First-principles data

crystal	symmetry	system	method	remark	top optical phonon [cm-1]	experiment
Al1 N1	Fm-3m	(001) biaxial strain, ε = +1.2%	DFT (PBEsol)	without LO-TO splitting	507	Al1 N1 (F-43m): highest zone-centre phonon = 646 cm⁻¹ (film, infrared spectroscopic ellipsometry)
Cd2 Hg3 Te5	R3m	-	Stillinger-Weber (force field)	without LO-TO splitting	198	-
SrGaAlS4	P4/nbm	-	CAM-B3LYP	without LO-TO splitting	498	-
As3 In4 N1	P3m1	-	DFT (PBEsol)	without LO-TO splitting	487	-
LiRhF4	Cmmm	-	PET-MAD-S 1.6 (machine-learned potential)	without LO-TO splitting	560	-
hexagonal PdTe	-	+2.4% [1-100] uniaxial strain	HSE06 hybrid DFT	without LO-TO splitting	183	-
F3 N1 Sr3	Pm-3m	-	optPBE-vdW	without LO-TO splitting	285	-
Hf1 La1 Pd2	P4/mmm	-	DFT (PBEsol)	without LO-TO splitting	150	-
Mo1 P1	P-6m2	-	HSE06 hybrid DFT	without LO-TO splitting	423	highest zone-centre phonon = 409 cm⁻¹ (single crystal, Raman at room temperature)
TaAu	Cmcm	on the lattice of TaPt	HSE12s	without LO-TO splitting	207	-
NbOClBr2	C2	-	r²SCAN+D3(BJ)	without LO-TO splitting	649	-
LiCd2GaS4	I-42m	+3% biaxial strain in the (001) plane	HSE03	without LO-TO splitting	337	-